{"compound": "Zr2Ge", "space_group": "P4/nmm", "method": "vdW-DF2", "remark": "without LO-TO splitting", "ω_max(Γ) [cm-1]": 248}
{"compound": "LaCuTe", "space_group": "P-6m2", "system": "keeping the LaPdTe lattice", "method": "HSE12", "remark": "without LO-TO splitting", "ω_max(Γ) [cm-1]": 164}
{"compound": "ordered AlP0.75Sb0.25", "space_group": "P3m1", "system": "keeping the Ga4P3Sb lattice", "method": "r²SCAN", "remark": "without LO-TO splitting", "ω_max(Γ) [cm-1]": 462}
{"compound": "Sr2Ga2Al2TeS7", "space_group": "Cm", "system": "uniaxial strain ε = +1.2% along [100]", "method": "GGA-PBEsol", "remark": "without LO-TO splitting", "ω_max(Γ) [cm-1]": 457}
{"compound": "ZrIrCuZn", "space_group": "I-4m2", "method": "HSE", "remark": "without LO-TO splitting", "ω_max(Γ) [cm-1]": 233}
{"compound": "CaZn2As2", "space_group": "P-3m1", "system": "on the lattice of CaCd2As2", "method": "DFT-LDA", "remark": "without LO-TO splitting", "ω_max(Γ) [cm-1]": 185}
{"compound": "SrRuCdH6", "space_group": "R3m", "method": "AM05", "remark": "without LO-TO splitting", "ω_max(Γ) [cm-1]": 1859}
{"compound": "ScMnCuPt", "space_group": "F-43m", "method": "r²SCAN", "remark": "without LO-TO splitting", "ω_max(Γ) [cm-1]": 247}
{"compound": "LaHf2Zn3In6", "space_group": "C2/m", "method": "r²SCAN", "remark": "without LO-TO splitting", "ω_max(Γ) [cm-1]": 206}
{"compound": "CdZn4S2Te3", "space_group": "R3m", "system": "under biaxial strain of +1.6% in the (10-10) plane, other dimensions fixed", "method": "r²SCAN", "remark": "without LO-TO splitting", "ω_max(Γ) [cm-1]": 309}
{"compound": "Ba2MgS3", "space_group": "P-3m1", "system": "keeping the Sr2MgS3 lattice", "method": "GGA-PBEsol", "remark": "without LO-TO splitting", "ω_max(Γ) [cm-1]": 325}
{"compound": "SP2O6F2", "space_group": "P-3", "method": "HSE06+D3", "remark": "without LO-TO splitting", "ω_max(Γ) [cm-1]": 1082}
{"compound": "Pb3Ge2Se2Te3", "space_group": "R3m", "method": "PET-OMAD-S (machine-learned potential)", "remark": "without LO-TO splitting", "ω_max(Γ) [cm-1]": 160}
{"compound": "Ti2TaNbCu8", "space_group": "C2/m", "system": "(010)-plane biaxial strain: -1%", "method": "r²SCAN", "remark": "without LO-TO splitting", "ω_max(Γ) [cm-1]": 307}
{"compound": "CsBrF6", "space_group": "R-3m", "system": "+2.25% biaxial strain in the (11-20) plane", "experimental value": "unstrained CsBrF6 (R-3): highest zone-centre phonon = 562 cm⁻¹ (powder, Raman)", "method": "PET-OMat-S+D3(BJ) (machine-learned potential)", "remark": "without LO-TO splitting", "ω_max(Γ) [cm-1]": 534}
{"compound": "In3GaP3As", "space_group": "Cm", "system": "(001)-plane biaxial strain: -1.2%", "method": "HSE", "remark": "without LO-TO splitting", "ω_max(Γ) [cm-1]": 363}
{"compound": "Ag3BiS4", "space_group": "I-42m", "system": "on the lattice of Ag3BiSe4", "method": "r²SCAN", "remark": "without LO-TO splitting", "ω_max(Γ) [cm-1]": 231}
{"compound": "h-BN", "space_group": "P63/mmc", "system": "+4.5% shear strain between [1-100] and [0001]", "experimental value": "unstrained BN (hexagonal, AA' stacking, P63/mmc): highest zone-centre phonon = 1367 cm⁻¹ (infrared spectroscopy)", "method": "r2SCAN+rVV10", "remark": "doubtful: the differences between the cells may be largely numerical noise or rounding; without LO-TO splitting", "ω_max(Γ) [cm-1]": 1370}
{"compound": "Ni2Cu2Ge", "space_group": "P-3m1", "method": "SevenNet-0 (machine-learned potential)", "remark": "without LO-TO splitting", "ω_max(Γ) [cm-1]": 278}
{"compound": "RhNiAl2", "space_group": "Fm-3m", "method": "BEEF-vdW", "remark": "without LO-TO splitting", "ω_max(Γ) [cm-1]": 320}
{"compound": "rock-salt CdO", "system": "(110)-plane biaxial strain: -0.75%", "experimental value": "unstrained CdO (rocksalt, Fm-3m): highest zone-centre phonon = 262 cm⁻¹ (infrared measurements)", "method": "GGA-PBEsol", "remark": "without LO-TO splitting", "ω_max(Γ) [cm-1]": 274}
{"compound": "Cd3HgZn2Te6", "space_group": "P3m1", "system": "at 0.5 GPa", "method": "Stillinger-Weber (force field)", "remark": "without LO-TO splitting", "ω_max(Γ) [cm-1]": 266}
{"compound": "Li2SnO3", "space_group": "Cmmm", "system": "+2.4% strain along [100], no Poisson relaxation", "method": "rigid-ion Morse (force field)", "remark": "without LO-TO splitting", "ω_max(Γ) [cm-1]": 731}
{"compound": "Pt2AuAl", "space_group": "P4/mmm", "method": "GGA-PBEsol", "remark": "without LO-TO splitting", "ω_max(Γ) [cm-1]": 207}